Crystal, Symmetry, System, Theory, Remark, Volume [Å³ per atom], lab value
BeCdZnS3, P3m1, -, MACE-MPA-0 (machine-learned potential), -, 20, -
HfTaWN3, Imm2, -, SevenNet-0 (machine-learned potential), doubtful: it relaxed to a cell whose proportions differ from the given one's by over 8%, 11, -
GaAlCO, P3m1, [0001] axis strained uniaxially by +3.6%, revPBE, -, 13, -
Cr, Im-3m, -, GGA-PBE, doubtful, 12, volume 11.99 Å³/atom (diffraction)
SrPbTiSnO6, R3m, +1.5% uniaxial strain along [0001], PET-MAD-S 1.6 (machine-learned potential), -, 13, -
PtPdNi2Ge4, Pm, -, SevenNet-0 (machine-learned potential), -, 15, -
Ta2O5, Pmmn, ε_biax = -2.25% in the (100) plane, GGA-PBE, -, 14, unstrained Ta2O5 (Pmmm): volume 12.73 Å³/atom (diffraction)
BaSrTi2O6, Fm-3m, -, GGA-PBEsol, -, 12, -
In6SbBi5, Pmm2, ε_biax = +2% in the (001) plane, GGA-PBE, -, 31, -
PbSi2N4, I-42d, -, LDA, -, 12, -
TaNbCN, P3m1, -, GGA-PBE, -, 14, -
PtNi4Si5, P4/mmm, -, MACE-MPA-0 (machine-learned potential), -, 12, -
Li2FeCuO4, I-4m2, -, GGA-PBEsol, -, 8, -
Ti3TaCo8, R3m, -, EAM (force field), -, 13, -
ZrGeSi4N8, Pm, [001] axis strained uniaxially by +1%, GFN1-xTB (tight binding), -, 12, -
In3PAsSb, Imm2, -, WC, -, 30, -
ZrTiVN3, P-3m1, P-3m1 atomic arrangement with 33% mixed pairs, GGA-PBE, -, 10, -
Al4P3As, P-4m2, -, GFN1-xTB (tight binding), -, 21, -
TiCrC2, R-3m, -, SevenNet-0 (machine-learned potential), -, 9, -
FeCoNi, P2/m, -1.6% uniaxial strain along [001], GGA-PBE, -, 11, -
Ag2InTaO5, P4mm, -, r²SCAN, -, 14, -
La2Y2Lu2O9, P3m1, [0001] axis strained uniaxially by +1.2%, r²SCAN, -, 14, -
wurtzite GaN, P63mc, ε_biax = +1.2% in the (11-20) plane, GGA-PBE, -, 12, unstrained GaN (P63mc): volume 11.52 Å³/atom (diffraction)
ZrHf2NbN4, Cmmm, -, GGA-PBEsol, -, 11, -